Computed values

## omeiite (OsAs₂)
optB86b-vdW results
a-axis length: 5.448 Å
unit-cell edge length b: 6.225 Å
cell parameter along the c axis: 3.033 Å
measured: a = 5.412, b = 6.19, c = 3.013 Å (on the paper's own axes)

## magnesiochromite (MgCr₂O₄)
revPBE results
a-axis length: 8.449 Å
measured: a = 8.32 Å (H1_1 (spinel type), diffraction)

## Cs₂CuCl₄ [Pnma]
B3LYP results
a-axis length: 10.143 Å
unit-cell edge length b: 7.921 Å
cell parameter along the c axis: 12.797 Å
measured: a = 9.65, b = 7.48, c = 12.26 Å (orthorhombic, single crystal, 0.3 K, Pnma setting, diffraction, on the paper's own axes)

## C15 ScIr2 [Fd-3m]
BLYP results
a-axis length: 7.503 Å
measured: a = 7.348 Å (C15)

## monoclinic GeP [C2/m]
OFR2 results
a-axis length: 15.587 Å
unit-cell edge length b: 3.625 Å
cell parameter along the c axis: 9.320 Å
β: 103.33 deg
measured: a = 15.14, b = 3.638, c = 9.19 Å (on the paper's own axes)

## FeSi-type OsSi [P213]
r2SCAN+rVV10 results
a-axis length: 4.746 Å
measured: a = 4.729 Å (cubic)

## mullite-type Bi₂Fe₄O₉
optB88-vdW results
a-axis length: 7.937 Å
unit-cell edge length b: 8.542 Å
cell parameter along the c axis: 6.027 Å
measured: a = 7.976, b = 8.444, c = 6.006 Å (orthorhombic Pbam, 300 K, neutron powder diffraction, on the paper's own axes)

## TlGaTe₂ [I4/mcm]
SCAN results
a-axis length: 8.536 Å
cell parameter along the c axis: 6.871 Å
measured: a = 8.43, c = 6.858 Å (TlSe type, 298 K, X-ray powder diffraction)

## calcium ferrite-type SrIn₂O₄
BLYP results
a-axis length: 10.098 Å
unit-cell edge length b: 3.353 Å
cell parameter along the c axis: 11.777 Å
measured: a = 9.809, b = 3.265, c = 11.449 Å (diffraction, on the paper's own axes)

## MoF₅ [C2/m]
r2SCAN0 results
a-axis length: 9.622 Å
unit-cell edge length b: 14.225 Å
cell parameter along the c axis: 5.227 Å
β: 95.37 deg
measured: a = 9.65, b = 14.245, c = 5.31 Å (293 K, powder XRD, on the paper's own axes)

## orthorhombic SiS₂
GGA-PBEsol results
a-axis length: 5.998 Å
unit-cell edge length b: 9.434 Å
cell parameter along the c axis: 5.547 Å
measured: a = 5.564 Å (structure determination, on the paper's own axes)

## rutile-type CoF₂
r2SCAN+rVV10 results
a-axis length: 4.639 Å
cell parameter along the c axis: 3.181 Å
measured: a = 4.7, c = 3.18 Å (rutile)

## Pt₂Al₃ [P3̄m1]
HSE06+D3 results
a-axis length: 4.161 Å
cell parameter along the c axis: 5.105 Å
measured: a = 4.207, c = 5.173 Å (Ni2Al3 type, powder XRD with LaB6 standard)

## cubic BaSnO3 [Pm-3m]
rev-vdW-DF2 results
a-axis length: 4.147 Å
measured: a = 4.116 Å (cubic)

## K₂ReH₉ [P6̄2m]
HSE06+D3 results
a-axis length: 9.319 Å
cell parameter along the c axis: 5.378 Å
measured: a = 9.61, c = 5.51 Å (single crystal, X-ray diffraction)

## ulexite (NaCaB₅O₆(OH)₆·5H₂O)
revPBE+D3 results
a-axis length: 6.640 Å
unit-cell edge length b: 8.769 Å
cell parameter along the c axis: 12.821 Å
interaxial angle alpha: 105.06 deg
β: 90.46 deg
angle between the a and b axes: 108.67 deg

## HgIn₂Se₄ [I4̄]
LDA results
a-axis length: 5.757 Å
cell parameter along the c axis: 11.413 Å
measured: a = 5.764, c = 11.8 Å

## K2Si4O9 [P63/m]
HSEsol results
a-axis length: 6.571 Å
cell parameter along the c axis: 9.494 Å
measured: a = 6.612, c = 9.51 Å (diffraction)

## CaMg₂ [P6₃/mmc]
HSE results
a-axis length: 6.220 Å
cell parameter along the c axis: 10.211 Å
measured: a = 6.271, c = 10.17 Å

## Ba₃P₃O₁₀Cl [Pca2₁]
r2SCAN+D4 results
a-axis length: 14.202 Å
unit-cell edge length b: 5.579 Å
cell parameter along the c axis: 14.152 Å
measured: a = 14.277, b = 5.597, c = 14.159 Å (293 K, diffraction, on the paper's own axes)

## YGa₂ [P6/mmm]
SCAN results
a-axis length: 4.173 Å
cell parameter along the c axis: 4.101 Å
measured: a = 4.217, c = 4.111 Å (AlB2 type)

## Ni₂ZrAl [Fm3̄m]
optB86b-vdW results
a-axis length: 6.092 Å
measured: a = 6.12 Å

## C16 Zr₂Ni
rev-vdW-DF2 results
a-axis length: 6.461 Å
cell parameter along the c axis: 5.183 Å
measured: a = 6.477, c = 5.241 Å (diffraction)

## FeAl2O4 [Fd-3m]
r²SCAN results
a-axis length: 8.135 Å
measured: a = 8.15 Å (hercynite, spinel, 298 K, X-ray diffraction)